* ScTaN2 (P63/mmc): r²SCAN shear modulus 211 GPa, Young's modulus 511 GPa
* Heusler Rh2MnAl: r²SCAN shear modulus 94 GPa, Young's modulus 243 GPa
* ZrNiP2 (P4/nmm): r²SCAN shear modulus 82 GPa, Young's modulus 211 GPa
* La3ScO6 (Ia-3): r²SCAN shear modulus 46.3 GPa, Young's modulus 124 GPa
* beta-KBiS2: r²SCAN shear modulus 26 GPa, Young's modulus 64 GPa
* LaMg2Ni9 (R-3m): r²SCAN shear modulus 65 GPa, Young's modulus 169 GPa
* CoAl3O6 (R3): r²SCAN shear modulus 164 GPa, Young's modulus 405 GPa
* calcite-type VBO3 (R-3c): r²SCAN+U shear modulus 96 GPa, Young's modulus 250 GPa
* K2Ni3F8 (C2/m): r²SCAN shear modulus 18 GPa, Young's modulus 48 GPa
* Nb3Mo2 (I4/mmm): r²SCAN shear modulus 63 GPa, Young's modulus 172 GPa
* In4Te3 (Pnnm): r²SCAN+rVV10 shear modulus 18 GPa, Young's modulus 44 GPa
* Sr2Ca2Sb2O (I4/mmm): r²SCAN+rVV10 shear modulus 36 GPa, Young's modulus 88 GPa
* Fe8Co2Ge (C2/m): r²SCAN shear modulus 82 GPa, Young's modulus 213 GPa
* Sc5Bi3 (Pnma): r²SCAN shear modulus 36 GPa, Young's modulus 92 GPa
* Li2Cu5Si4O14 (P-1): r²SCAN+U shear modulus 53 GPa, Young's modulus 131 GPa
* NdZnAsO (P4/nmm): r²SCAN+rVV10 shear modulus 44 GPa, Young's modulus 112 GPa
* SmPaO4 (I41/amd), no spin: r²SCAN shear modulus 81.5 GPa, Young's modulus 216 GPa
* SrInAl (Pnma): r²SCAN shear modulus 31 GPa, Young's modulus 75 GPa
* MnFe2Co (Fm-3m): r²SCAN shear modulus 59 GPa, Young's modulus 157 GPa
* SrCu2S2 (P-3m1): r²SCAN shear modulus 30 GPa, Young's modulus 80 GPa
* η-W3Mn3C: r²SCAN shear modulus 143 GPa, Young's modulus 349 GPa
* Ca4As2S (I-42d): r²SCAN+rVV10 shear modulus 31 GPa, Young's modulus 78 GPa
* hexagonal PdTe: r²SCAN shear modulus 20 GPa, Young's modulus 56 GPa
* ordered MgTe0.2Se0.8 (Immm): r²SCAN shear modulus 43 GPa, Young's modulus 104 GPa
* Mn2CoB2 (Cmmm): r²SCAN shear modulus 163 GPa, Young's modulus 391 GPa
* Ruddlesden-Popper SrLa2Al2O7 (I4/mmm): r²SCAN+rVV10 shear modulus 100 GPa, Young's modulus 252 GPa; vs expt.: shear modulus 100 GPa (polycrystal, 88.1% dense, ultrasonic)
* Mn3Ni (P63/mmc): r²SCAN shear modulus 65 GPa, Young's modulus 164 GPa
* RbBiSe2 (R-3m): r²SCAN+rVV10 shear modulus 22 GPa, Young's modulus 54 GPa
* CoNiGa2 (Fm-3m): r²SCAN shear modulus 77 GPa, Young's modulus 202 GPa
* CuTaO3 (C2/m): r²SCAN shear modulus 32 GPa, Young's modulus 81 GPa
* Cs3Li2Cl5 (Imm2): r²SCAN+rVV10 shear modulus 11 GPa, Young's modulus 29 GPa
* Pd5In2Al (Pbam): r²SCAN shear modulus 44 GPa, Young's modulus 121.4 GPa